According to DFT-PBEsol, Cd at the Sb position (Cd_Sb) in GST124 (R-3m, #166) (1 out of 8) has a substitution energy of -0.3 eV.
At the DFT (LDA) level, thenardite (sodium sulfate) shows a lattice constant a of 5.768 Å, a lattice constant b of 9.563 Å, a lattice constant c of 12.10 Å, a density of 2.826 g/cm³, a mean distance to the nearest neighbour of 1.711 Å and a mean distance from S to its 4 nearest neighbours of 1.484 Å. Measurements on Na2SO4 (Fddd) find a = 5.868, b = 9.829, c = 12.302 Å (diffraction, on the paper's own axes) and a density of 2.698 g/cm³ (thenardite).